Calculated properties

Crystal	Symmetry	System	Method	Remark	Result	observed
Si3Ge8C	Pm	-	PBE+D3	-	electronic density of states near the Fermi level (within about 0.4 eV) 0.092 states/eV per atom	-
AuSn8Sb	C222	+1.5% biaxial strain in the (100) plane	PET-OMAD-S (machine-learned potential)	-	cell volume per atom 26.9 Å^3/atom	-
rutile SnO2	#136	-2% (001) biaxial strain	rigid-ion Morse (force field)	-	cell volume per atom 11.6 Å^3/atom	unstrained SnO2 (P42/mnm): volume 11.92 Å³/atom (diffraction)
V3GeSe8	-	two-dimensional crystal, under an in-plane biaxial strain of +4.8%	PBE	-	WF 5.52 eV	-
rock-salt SrS	Fm-3m	+2% uniaxial strain along [001]	GW (G₀W₀@PBEsol)	-	computed direct band gap 4.480 eV	unstrained SrS (NaCl type, Fm-3m): smallest direct gap 4.83 eV (single crystal, 2 K, direct gap at X point)
NiNbS4	#187	-	PET-OMat-S (machine-learned potential)	doubtful: it includes the strain energy of another functional's geometry	E_f -0.55 eV per atom	-
YSc3Ga3N7	#160	-	r2SCAN	-	m_h* (harmonic average over directions) 0.691 mₑ	-
WNbCN	P4/mmm	-	PBEsol	doubtful	average electron speed at the Fermi level 6.096 10⁵ m/s	-
zinc blende AlAs	#216	sheared by +1.5% between the [001] and [110] axes	GW (G₀W₀@PBE)	-	computed direct band gap 2.407 eV	unstrained AlAs (F-43m): smallest direct gap 3.1 eV (0 K, at zone centre)
FeCoNi	#156	-	MACE-MPA-0 (machine-learned potential)	-	bulk modulus B_0 163 GPa	FeCoNi (alloy, Fm-3m): bulk modulus 177 GPa (from single-crystal sound velocities)
ordered Si0.625Ge0.375	#215	-	r2SCAN	-	cell volume per atom 21.0 Å^3/atom	-
NbWAl6	#123	at a pressure of 12 GPa	r2SCAN	-	dilatation ΔV/V -6.857 %	-